Calculated properties

| formula | symmetry | case | theory | remark | result | experimental value |
|---|---|---|---|---|---|---|
| CsF2 | I4/mmm | neutral F vacancy (5-fold site), 30-atom cell | r2SCAN | - | theoretical maximum gap around the Fermi energy 1.354 eV; theoretical energy gap between occupied and unoccupied states 1.354 eV | - |
| In3GaSe2S2 | P3m1 | - | r²SCAN+D3(BJ) | - | theoretical maximum gap around the Fermi energy 0.995 eV; theoretical energy gap between occupied and unoccupied states 0.995 eV | - |
| Ag2CdSiS3Te | Cm | - | HSE06 | - | theoretical maximum gap around the Fermi energy 1.539 eV; theoretical energy gap between occupied and unoccupied states 1.539 eV | - |
| BaSr2AlO4F | I4/mcm | Ge dopant on an Al site, 1 of 4 replaced | MS0 | - | theoretical maximum gap around the Fermi energy 3.350 eV; theoretical energy gap between occupied and unoccupied states 0.477 eV | - |
| ScAuO3 | Cmmm | neutral Sc vacancy, 30-atom cell | DD-r²SCANH | doubtful | theoretical maximum gap around the Fermi energy 0.986 eV | - |
| HfSeTe | - | neutral Se vacancy (site 2 of 3) in a sheet, 27-atom cell | r²SCAN+D3(BJ) | - | theoretical maximum gap around the Fermi energy 0.484 eV; theoretical energy gap between occupied and unoccupied states 0.000 eV | - |
| LiNbIrAl | F-43m | neutral Li vacancy, 32-atom cell | r2SCAN | - | theoretical maximum gap around the Fermi energy 0.268 eV; theoretical energy gap between occupied and unoccupied states 0.000 eV | - |
| NaH | Fm-3m | neutral H vacancy, 54-atom cell | HSE06@PBE | - | theoretical maximum gap around the Fermi energy 2.756 eV; theoretical energy gap between occupied and unoccupied states 1.549 eV; net spin magnetisation per cell 1 μB; largest local spin magnetic moment μ_spin 0.020 μB | - |
| LaBi2O4I | P4/mmm | - | HSE06 | - | theoretical maximum gap around the Fermi energy 1.966 eV; theoretical energy gap between occupied and unoccupied states 1.966 eV | - |
| CsNbCl6 | R-3m | Sn substituting for Nb, 1 in 4 | r2SCAN | - | theoretical maximum gap around the Fermi energy 2.256 eV; theoretical energy gap between occupied and unoccupied states 0.000 eV | - |
| MgBeCd2Te4 | Cm | neutral missing Be atom, 48-atom host supercell | HSE06 | - | theoretical maximum gap around the Fermi energy 2.069 eV | - |
| Ga5Al3P2As6 | Pm | - | r²SCAN+rVV10 | - | theoretical maximum gap around the Fermi energy 1.516 eV; theoretical energy gap between occupied and unoccupied states 1.516 eV | - |
| tetragonal LaVO4 | I41/amd | - | HSE06 | - | theoretical maximum gap around the Fermi energy 4.677 eV; theoretical energy gap between occupied and unoccupied states 4.677 eV | LaVO4 (P21/c): optical gap = 3.4 eV (roughly, from a Tauc plot that assumes an indirect gap, at room temperature, by diffuse reflectance, on a polycrystal) |
| Ba2Lu2O5 | P4/mmm | S substituting for O (6-fold site), 1 in 20 | DD-PBE0 | - | theoretical maximum gap around the Fermi energy 3.849 eV; theoretical energy gap between occupied and unoccupied states 3.849 eV | - |
| chalcopyrite AGSe | - | Te dopant on a Ga site, dopant: Te, 25% | r²SCAN+rVV10 | - | theoretical maximum gap around the Fermi energy 0.353 eV; theoretical energy gap between occupied and unoccupied states 0.353 eV | undoped AgGaSe2 (chalcopyrite, I-42d): band gap = 1.83 eV (300 K) |
| CuSO3 | C2/m | - | HSE06+D3(BJ) | doubtful | theoretical maximum gap around the Fermi energy 2.590 eV | - |
| TiSi6C7 | Imm2 | B substituting for C (site 2 of 4), 7.14% B | r2SCAN | - | theoretical maximum gap around the Fermi energy 0.479 eV; theoretical energy gap between occupied and unoccupied states 0.000 eV | - |
| ordered Sc0.5In0.5N | Pmmm | neutral missing In atom (site 1 of 2), 24-atom host supercell | PBEsol | doubtful: the moment doesn't fit the electron count, so bands are partly filled on this k-mesh | theoretical maximum gap around the Fermi energy 1.251 eV; theoretical energy gap between occupied and unoccupied states 0.000 eV | - |
| ordered InP0.5As0.5 | I212121 | - | r2SCAN | - | theoretical maximum gap around the Fermi energy 0.533 eV; theoretical energy gap between occupied and unoccupied states 0.533 eV | - |
| rutile germania | - | - | r²SCANh | - | theoretical maximum gap around the Fermi energy 3.558 eV; theoretical energy gap between occupied and unoccupied states 3.558 eV | band gap = 4.6 eV (rutile) |
| K3Nb2BiO9 | P-3m1 | Cl dopant on an O site (next to 2 Nb), 1 of 18 replaced | HSE06 | - | theoretical maximum gap around the Fermi energy 1.004 eV | - |
| B5N3P2 | Imm2 | - | HSE06 | - | theoretical maximum gap around the Fermi energy 0.942 eV; theoretical energy gap between occupied and unoccupied states 0.942 eV | - |
| AcZn2VN4 | I-42m | neutral vanadium-on-Ac antisite defect, 32-atom host supercell | HSE06 | - | theoretical maximum gap around the Fermi energy 2.150 eV; theoretical energy gap between occupied and unoccupied states 2.150 eV; net spin magnetisation per cell 2 μB; largest local spin magnetic moment μ_spin 1.792 μB | - |
| LuTaN2O | Pmc21 | neutral N vacancy (site 2 of 3), 40-atom cell | SCAN+rVV10 | - | theoretical maximum gap around the Fermi energy 1.458 eV; theoretical energy gap between occupied and unoccupied states 0.000 eV | - |